Computed values

tetragonal Ni₅Fe (#123)
functional: PBEsol
remark: without LO-TO splitting
highest phonon wavenumber at q = 0 (without LO–TO splitting): 299 1/cm

trigonal GaSc₂N₃ (#164)
functional: r2SCAN
volume: 10.8 Å³ per atom

monoclinic AuAg₂Cs₃Cl₆ (#12)
functional: LDA
volume: 43.2 Å³ per atom

orthorhombic Cu₄NbTi (#71)
functional: HISS
volume: 13.4 Å³ per atom

MgBeO2 (Pmc21)
functional: BLYP
calculated bandgap: 4.94 eV

tetragonal AlBN₂ (#115), under 10 GPa
functional: LAK
calculated bandgap: 4.07 eV

hexagonal In₂Pt₃Sr (#191)
functional: HSE06
B_0: 115 GPa

orthorhombic Au₂Na₄PSb (#38)
functional: HSE12s
remark: doubtful
electron band mass: 0.20 m0

orthorhombic Cu₂SiSeTe₂ (#36)
functional: HSE06
calculated smallest direct gap: 1.215 eV

2H-gallium(II) sulfide, uniaxial strain ∥ [0001]: -0.75%
functional: r²SCAN50
calculated bandgap: 4.56 eV
experiment: unstrained GaS (P63/mmc): band gap = 2.5 eV

half-Heusler PbPtZr, lattice parameters set to ZrPtSn values
functional: HSE06
calculated bandgap: 1.16 eV

monoclinic HfRb₂Br₄I₂ (#12), uniaxial strain ∥ [010]: -2.4%
functional: N12
orientationally averaged electronic relative permittivity ε_r,∞: 3.488
directionally averaged long-wavelength refractive index: 1.868

monoclinic PtNiTa₁₀ (#12)
functional: r2SCAN
heat of formation: -0.13 eV atom⁻¹

SiSSe (Cmmm), at 4 GPa
functional: HSE06+D3(BJ)
calculated smallest direct gap: 2.626 eV

gamma'-MoC (P63/mmc), on the lattice of MoN
functional: r2SCAN
lowest ω_opt(Γ) (< 0 if imaginary): 154.6 1/cm

rhombohedral Cu₃Na₂KP₂ (#166)
functional: HSE06
electron band mass: 0.33 m0

orthorhombic Pb₃STeSe (#63)
functional: PET-MAD-S 1.6 (machine-learned potential)
ω_max(Γ) of the simulation cell: 170.7 1/cm

tetragonal AgPd₅ (#123)
functional: PBEsol
average DOS within approximately ±0.2 eV of the Fermi level: 1.707 states/eV per atom

trigonal W₂NbHfN₄ (#156)
functional: SevenNet-l3i5 (machine-learned potential)
heat of formation: -0.69 eV atom⁻¹

orthorhombic CdSr₂Si (#38)
functional: r2SCAN
heat of formation: -0.38 eV atom⁻¹

orthorhombic WMoV₂ (#47)
functional: HSEsol
calculated bandgap: 0.00 eV

hexagonal Zn₃Au₂La (#191)
functional: r2SCAN
average DOS within approximately ±0.2 eV of the Fermi level: 0.524 states/eV per atom
intraband plasma frequency ω_p (isotropic average): 5.426 eV
ħω_p,ab: 5.074 eV
Drude plasma frequency for light polarized along c: 6.069 eV
directionally averaged resistivity–mean free path product: 11.96 10⁻¹⁶ Ω m²
ρ_0λ within the basal plane: 12.75 10⁻¹⁶ Ω m²

monoclinic HfCs₂Cl₄Br₂ (#12), under biaxial strain of +3% in the (100) plane
functional: PBEsol
remark: without LO-TO splitting
highest phonon wavenumber at q = 0 (without LO–TO splitting): 302 1/cm

InGaPSb (P3m1)
functional: LDA
average DOS within approximately ±0.2 eV of the Fermi level: 0.202 states/eV per atom
Fermi velocity averaged over the Fermi surface: 3.672 10⁵ m/s

In2AlBAs4 (Amm2)
functional: PET-OMAD-S (machine-learned potential)
Hill-averaged shear modulus G_H: 32.79 GPa
Hill-averaged Young's modulus: 84.81 GPa
Poisson's ratio (Hill): 0.293
theoretical Vickers hardness (H_v, empirical model): 4.951 GPa
v_L (polycrystal): 4.659 km/s
aggregate shear-wave velocity V_S: 2.519 km/s

HgZnSe2 (Cm)
functional: PBEsol
remark: without LO-TO splitting
highest phonon wavenumber at q = 0 (without LO–TO splitting): 215 1/cm

tetragonal ZrSiO₄ (zirconium silicate) (#119)
functional: PBEsol
Hill-averaged shear modulus G_H: 20.31 GPa
Hill-averaged Young's modulus: 57.31 GPa
Poisson's ratio (Hill): 0.411
v_L (polycrystal): 7.879 km/s
aggregate shear-wave velocity V_S: 3.061 km/s
experiment: ZrSiO4 (I41/amd): shear modulus = 109.3 GPa (single crystal, 295 K, Voigt-Reuss-Hill average of measured adiabatic elastic constants); ZrSiO4 (zircon (metamict)): transverse speed of sound = 4.086 km/s (298 K, metamict, radiation-damaged; Hill average, ultrasonic pulse); ZrSiO4 (zircon, I41/amd): Young's modulus = 206 GPa, Poisson's ratio = 0.25 (298 K); ZrSiO4 (zircon, metamict): longitudinal speed of sound = 8.308 km/s (single crystal, 298 K, metamict (radiation-damaged), Hill average from single-crystal elastic constants, ultrasonic pulse)

tetragonal InScYN₃ (#107), (001) plane strained biaxially by +1.6%, remaining dimensions unchanged
functional: PBEsol
calculated smallest direct gap: 0.638 eV

LuIn6GaN8 (P3m1)
functional: HISS
calculated bandgap: 1.76 eV

tetragonal Tl₂SCl₄IBr (#107)
functional: LDA
volume: 25.3 Å³ per atom

hexagonal MoVTi₂N₄ (#187)
functional: HSE12+SOC
average DOS within approximately ±0.2 eV of the Fermi level: 0.321 states/eV per atom

trigonal BaCsSbBr₆ (#149)
functional: PET-OMAD-S (machine-learned potential)
heat of formation: -1.52 eV atom⁻¹